When tetragonal Hg4Se5Sn (#139) is calculated with MACE-MPA-0 (machine-learned potential), the volume is 25.2 Å3/atom. We ran vdW-DF3-opt2 on trigonal La3S6Sc (#156) and found that its volume is 24.5 Å3/atom. When Rb4IrO4 (C2/m) is calculated with HSE06 hybrid DFT, the volume is 21.9 Å3/atom. We ran AM05 on cubic CdS4Sr3 (#221) and found that its volume is 25.3 Å3/atom. We ran DFT (PBEsol) on tetragonal ordered Hf0.75Zr0.25GeSb (#107) and found that its volume is 20.3 Å3/atom. We ran r2SCAN meta-GGA on Zr2NiAg (Fm-3m) and found that its volume is 18.3 Å3/atom. When orthorhombic Ga3HfRh6Zr2 (#71) (at 2.5 gigapascals) is calculated with r2SCAN meta-GGA, the volume is 15.3 Å3/atom. We ran DFT (PBEsol) on Mg5S4Se (I4/mmm) and found that its volume is 18.0 Å3/atom. When orthorhombic C3Ge (#44) is calculated with r2SCAN meta-GGA, the volume is 8.7 Å3/atom. We ran BEEF-vdW on trigonal C4HfSiTi2 (#156) and found that its volume is 13.2 Å3/atom. When tetragonal AgAu2In2Ni (#115) is calculated with r2SCAN meta-GGA, the volume is 20.4 Å3/atom. When Li3UO4 (I4/mmm) (+2% uniaxial strain along [100]) is calculated with OFR2, the volume is 10.4 Å3/atom. When tetragonal ordered PbSe0.5Te0.5 (#129) (+2.4% equibiaxial strain in (001)) is calculated with r2SCAN+rVV10, the volume is 33.1 Å3/atom. When PH2F3 (Cmcm) (at 0.5 GPa) is calculated with PBEsol+D3, the volume is 10.0 Å3/atom. When trigonal NOPTh2 (#156) is calculated with r2SCAN meta-GGA, the volume is 19.4 Å3/atom. We ran HSE06 hybrid DFT on tetragonal BiLa2O2PPd2 (#99) (at 5 gigapascals) and found that its volume is 18.5 Å3/atom. In experiments on unstrained AsCu3S4 (Pmn21), the volume is 18.37 Å³/atom (diffraction). When cubic AsCu3S4 (#215) (+2% equibiaxial strain in (111)) is calculated with DFT (PBEsol), the volume is 18.3 Å3/atom. We ran HSE06 hybrid DFT on Mg2Zr3O8 (C2/m) and found that its volume is 12.9 Å3/atom. We ran TPSSh on tetragonal GeS4Tl2Zn (#121) and found that its volume is 23.5 Å3/atom. We ran PET-OMat-S (machine-learned potential) on orthorhombic C4Ta2VW (#38) and found that its volume is 10.8 Å3/atom. We ran EAM (force field) on tetragonal PdTa2 (#140) and found that its volume is 18.0 Å3/atom. When trigonal Al3Ru2 (#164) is calculated with HSE06 hybrid DFT, the volume is 15.1 Å3/atom. When rhombohedral ordered In0.75Al0.25N (#166) is calculated with optB86b-vdW, the volume is 11.7 Å3/atom. We ran DFT-LDA on LaGa2Ge2 (P-3m1) and found that its volume is 21.7 Å3/atom. We ran optPBE-vdW on hexagonal BPt2 (#194) and found that its volume is 13.2 Å3/atom. We ran r2SCAN meta-GGA on TiNbF6 (Fm-3m) and found that its volume is 16.3 Å3/atom. In experiments on unstrained YAlO3 (P63/mmc), the volume is 12.34 Å³/atom (diffraction). When YAlO3 (R-3c) (+1.2% biaxial strain in the (0001) plane) is calculated with PET-MAD-S 1.6 (machine-learned potential), the volume is 10.3 Å3/atom. We ran vdW-DF3-opt1 on orthorhombic GaO (#44) (-1% [010] uniaxial strain) and found that its volume is 15.1 Å3/atom. Experimentally, unstrained ZnS (10-layer polytype, P63mc) has a volume of 19.76 Å³/atom (diffraction). We ran DFT-LDA on 10H-ZnS (P63mc) (-1.6% biaxial strain in the (0001) plane) and found that its volume is 18.3 Å3/atom. When orthorhombic V5Zn (#65) is calculated with r2SCAN+D3(BJ)-ATM, the volume is 13.2 Å3/atom. As measured, KScS2 (R-3m) has a volume of 22.76 Å³/atom (292 K, diffraction). When KScS2 (R-3m) is calculated with SevenNet-0+D3(BJ) (machine-learned potential), the volume is 22.5 Å3/atom. When orthorhombic FePtRhV (#47) (-0.5% [001] uniaxial strain) is calculated with PET-OMat-S (machine-learned potential), the volume is 13.5 Å3/atom.